First-principles data

| formula | space group | system | functional | remark | result | measured |
|---|---|---|---|---|---|---|
| YZn₃N₃ | P6₃/mmc | temperature: 300 | Boltzmann equation in PET-MAD, on a structure that the potential relaxed and DFT didn't | - | off-diagonal share of the lattice thermal conductivity at 300 K in an MLIP-based BTE calculation 3.93 %; MLIP-BTE ratio of four-phonon to total scattering for heat-conducting modes at T = 300 K 7.5 %; mean free path above which phonons carry half of the heat at 300 K (Boltzmann transport, machine-learned potential) 14.6 nm; lattice thermal conductivity along the a axis at 300 K from the Boltzmann transport equation with a machine learning interatomic potential 8.49 W/(m K); b-axis lattice thermal conductivity at 300 K (machine-learned interatomic potential, phonon BTE) 8.49 W/(m K); MLIP-based BTE lattice thermal conductivity along c at 300 K 6.93 W/(m K) | - |
| SbAs3O6 | P21 | - | hybrid DFT (HSE06) | - | calculated minimum direct band gap 5.20 eV; calculated E_gap with SO coupling 4.90 eV; density ρ 3.85 g/cc; energy above the convex hull of competing phases 15 meV/atom | - |
| CoRhSe₃ | Pna2₁ | - | DFT (r2SCAN) | - | formation enthalpy -0.4 eV atom⁻¹ | - |
| In₂Se₃ | Cmc2₁ | - | optB86b-vdW | - | V/N 26 A^3/atom | In2Se3 (R-3m): volume = 27.85 Å³/atom (diffraction) |
| Sc₃HfAs₄ | Pm-3m | - | DFT (r2SCAN) | - | ρ(300 K) for 8 nm × 8 nm wire from r2SCAN 30.7 uOhm cm | - |
| Gd₂ZnAs₂O | R-3m | gap: own, wavelength: 248, period: 100, width: 30, height: 150 | Meep, on r2SCAN with the gap of VASP's LAK | - | wire-grid extinction ratio (ER) at λ = 248 nm 33.7 dB; TM transmittance of the wire-grid polarizer at 248 nm 44 % | - |
| YAsSe | Pnma | - | DFT (r2SCAN) | - | bulk elastic modulus 79 GPa | - |
| FeSe2 | Pa-3 | - | DFT (r2SCAN) | - | formation enthalpy -0.3 eV atom⁻¹ | FeSe2 (Pnnm): formation enthalpy = -109 kJ/mol (give or take 0.052, at 298 K) |
| MgPtH (111) surface | P4/mmm | - | DFT (r2SCAN) | - | γ_surf 1.1 J m-2 | - |
| NaMn₂Ge₂ | I4/mmm | - | DFT (r2SCAN) | - | formation enthalpy -0.2 eV atom⁻¹ | - |
| Ti₂SiO₅ | I4₁/amd | - | DFT (r2SCAN) | - | calculated band gap 0.4 eV | - |
| Zn₄Se₃S | P-43m | - | hybrid DFT (HSE06) | - | calculated band gap 2.6 eV | - |
| Ti₃W₄C₇ | R-3m | - | DFT (r2SCAN) | - | shear modulus 251 GPa; tensile modulus 604 GPa | - |
| MoO(OH) | R3m | - | r2SCAN+U | - | largest atomic magnetic moment 1.76 μB; saturation magnetic polarisation J_s 0.00 T; energy advantage of parallel spin alignment over the best alternative arrangement -27 meV per magnetic atom | - |
| CsTeO₃ | I4mm | - | DFT (r2SCAN) | - | formation enthalpy -1.3 eV atom⁻¹ | - |
| La7Mo7O30 | R-3 | - | Boltzmann equation in r2SCAN+U | - | coherence fraction κ_C/κ_L at 300 K (r2SCAN+U, BTE) 24.10 %; mean fractional linewidth ⟨Γ/ω⟩ at T = 300 K from the r2SCAN+U phonon Boltzmann equation 2.60 % | - |
| LiMgAgZnAs₂ | P-4m2 | - | DFT (r2SCAN) | - | net magnetic moment μ 0.0 μB per atom | - |
| Ca2MgHgS4 | P-3m1 | - | hybrid DFT (HSE06) | - | calculated band gap 3.1 eV | - |
| MgAs4 | P41212 | temperature: 300, bands: hse06, carriers: holes, doping: 19 | r2SCAN's bands fitted to HSE06's (with spin-orbit coupling) | - | electronic band gap used (HSE06 hybrid functional, spin-orbit effects included) 1.45 eV | - |
| Pt₈Zn₃Si₅ | Pm | - | DFT (r2SCAN) | - | formation enthalpy -0.7 eV atom⁻¹ | - |
| Pt₂SnSiSe₂ | R3 | temperature: 900, bands: hse06, carriers: holes, doping: 19 | strained cells' stresses (r2SCAN+rVV10) | - | longitudinal modulus M passed to AMSET 229 GPa | - |
| InGePS | P6₃mc | - | r2SCAN+rVV10 | - | density ρ 4.31 g/cc; energy above the convex hull of competing phases 79 meV/atom; cohesive energy 3.64 eV atom⁻¹ | - |
| Cs₂AgAlBr₆ | Fm-3m | - | hybrid DFT (HSE06) | - | formation enthalpy -1.4 eV atom⁻¹ | - |
| Sc4MgB4ON2 | R-3m | no spin | DFT (r2SCAN) | - | density ρ 3.71 g/cc; cohesive energy 6.18 eV atom⁻¹; density of states at the Fermi energy 0.164 per eV per atom | - |
| ZnBe₂Se₃ | Imm2 | - | r2SCAN+rVV10 | - | V/N 19 A^3/atom | - |
| In3AsSe3 | Cm | (010) surface | r2SCAN+rVV10 | - | ionisation energy 5.5 eV | - |
| Sc₃Zr₅Ti | P-62m | - | r2SCAN, from the Fermi surface | - | mean intraband plasma frequency 2.95 eV | - |
| Sr3NdF9 | P4mm | - | DFT (r2SCAN) | - | density ρ 4.97 g/cc; energy above the convex hull of competing phases 71 meV/atom | - |
| Sr₂Mg₂Sb₃ (10-1) surface | C2/m | - | r2SCAN+rVV10 | - | γ_surf 0.6 J m-2 | - |
| Pt₂TiO₆ | Pnn2 | - | Boltzmann equation in r2SCAN | - | relative coherence contribution to the lattice thermal conductivity at 300 K (BTE, r2SCAN) 3.10 %; highest-to-lowest directional ratio of lattice thermal conductivity κ_l at 300 K obtained by solving the BTE with r2SCAN force constants 3.80; lattice thermal conductivity along the least conductive direction at 300 K (BTE, r2SCAN) 8.61 W/(m K); mean phonon Γ/ω at 300 K (r2SCAN BTE) 2.26 %; BTE-calculated mean phonon thermal conductivity κ_ph at 300 K using the r²SCAN functional 17.52 W/(m K) | - |
| PrN | R3m | - | r2SCAN with the gap of HSE06, with independent particles | - | extinction coefficient κ of the film at a wavelength of 193 nm 1.13; optical constant n of the film at a wavelength of 193 nm 2.71 | - |
| VO | Pmmn | temperature: 300 | Boltzmann equation in r2SCAN+U | without scattering by spins | κ_l,avg at T = 300 K from r²SCAN+U 59.8 W/(m K); κ_lat along the lowest-conductivity axis (T = 300 K, BTE, r²SCAN+U) 51.81 W/(m K); κ_L,max/κ_L,min at 300 K from the r²SCAN+U phonon BTE 1.35 | - |